Simulation summary

At the HSE06 level, lithium hexafluorotitanate (Li2TiF6) (No. 162) shows an average volume per atom of 10.3 Å³/atom. When Li2TiF6 (P42/mnm) is measured, the volume is 10.64 Å³/atom (diffraction).

At the r2SCAN level, LaCd (No. 166) shows an average volume per atom of 30.3 Å³/atom. In experiments on LaCd (Pm-3m), the volume is 29.66 Å³/atom (diffraction).

According to r2SCAN, Cd2HgSe3 (Cc) has an average volume per atom of 29.1 Å³/atom.

At the PBEsol level, Sr3InO (Pm-3m) shows an average volume per atom of 27.2 Å³/atom.

According to r2SCAN-L, CaCuSn (No. 129) has an average volume per atom of 23.3 Å³/atom.

At the PBEsol level, HfZrN2O (No. 107) shows an average volume per atom of 17.3 Å³/atom.

At the HSE06 level, Nb2Pd (No. 140) (under biaxial strain of -0.8% in the (001) plane) shows an average volume per atom of 17.1 Å³/atom.

According to SCAN+rVV10, Si2Sn (No. 129) has an average volume per atom of 23.5 Å³/atom.

According to PBEsol, KInS (No. 11) has an average volume per atom of 28.7 Å³/atom.

At the Stillinger-Weber (force field) level, Hg4ZnSe2Te3 (No. 44) shows an average volume per atom of 30.2 Å³/atom.

According to PET-OMat-S (machine-learned potential), L21 Co2MnGa (under biaxial strain of -1% in the (111) plane) has an average volume per atom of 11.4 Å³/atom.

At the SCAN level, NaPS (No. 11) shows an average volume per atom of 22.1 Å³/atom.